DFT results

| Crystal | Symmetry | Method | Remark | ΔEf [eV per atom] | experiment |
|---|---|---|---|---|---|
| ordered Zr₀.₂₅Ti₀.₇₅Te₂ | R3̄m | r2SCAN+rVV10 | - | -0.87 | - |
| Cs₂SnCl₄I₂ | I4/mmm | PET-MAD-S 1.6+D3(BJ) (machine-learned potential) | - | -1.68 | - |
| PdLi4 | Immm | RPA@r2SCAN | - | -0.19 | - |
| Fe₂Pb | P3̄m1 | PBEsol | - | 0.53 | - |
| MgHg₂S₃ | Cc | LDA | doubtful: it includes the strain energy of another functional's geometry | -0.68 | - |
| NbRu₂In | Fm3̄m | RPA@r2SCAN | doubtful: it includes the strain energy of another functional's geometry | -0.35 | - |
| Mn₃Fe₂Pt | P3m1 | HSE06 | not the ground state | 0.00 | - |
| PbMgSSe | R3̄m | PBEsol | - | -0.91 | - |
| Sc₄RuNi₂Zn | R3̄m | MACE-MPA-0 (machine-learned potential) | - | -0.50 | - |
| K₄HClBr₂ | P2/m | HSE06 | doubtful: it includes the strain energy of another functional's geometry | -1.51 | - |
| Na₅InF₈ | I4̄ | HSE06 | - | -2.76 | - |
| BaIn₂Te₄ | I422 | r2SCAN | - | -0.97 | - |
| V₆NiBi₂ | P6̄2m | BEEF-vdW | - | 0.31 | - |
| WTi₂S₂Se₄ | P3m1 | r2SCAN+D3(BJ) | - | -1.04 | - |
| TaCu | Pm-3m | BLYP | - | 0.19 | - |
| ordered MoS₀.₅Se₁.₅ | Pmn2₁ | LDA | doubtful: it includes the strain energy of another functional's geometry | -0.80 | - |
| CsRbSnF₆ | P312 | r2SCAN | - | -2.96 | - |
| K2O | R-3m | PBEsol | - | -1.01 | K2O (Fm-3m): formation enthalpy = -363.3 kJ/mol (298 K, Kubaschewski thermochemical tables) |
| FeCoCl₃I | P1 | PET-OMat-S (machine-learned potential) | - | -0.67 | - |
| K₂CaTiSe₄ | P2/m | r2SCAN | - | -1.59 | - |
| Sr₃B₂O₆ | R3̄c | LDA | doubtful: it includes the strain energy of another functional's geometry | -3.20 | - |
| La₃Cu₂Ga₄ | C2/m | PBEsol | - | -0.53 | - |
| ordered AlSe₀.₂S₀.₈ | Immm | PBEsol | - | -0.56 | - |
| lead sulphide | Amm2 | PET-OMAD-S (machine-learned potential) | - | -0.39 | PbS (galena, Fm-3m): formation enthalpy = -24 kcal/mol (298 K) |
| V₄Mo₃ | R3̄m | RPA@r2SCAN | - | -0.11 | - |
| Ca2MgTe3 | Immm | r2SCAN | - | -1.58 | - |
| MgTiBr6 | R-3 | WC | - | -1.48 | - |
| TaTiIr10 | Pmmm | r2SCAN-L | doubtful: it includes the strain energy of another functional's geometry | -0.44 | - |
| RbIF | I4/mmm | LDA | doubtful: it includes the strain energy of another functional's geometry | -2.04 | - |
| CsInSe | P4/nmm | PBEsol | - | -0.59 | - |
| ZnSiSb₂ | Pna2₁ | PBEsol | - | 0.07 | - |
| RbIrBiO₆ | P312 | r2SCAN | - | -0.98 | - |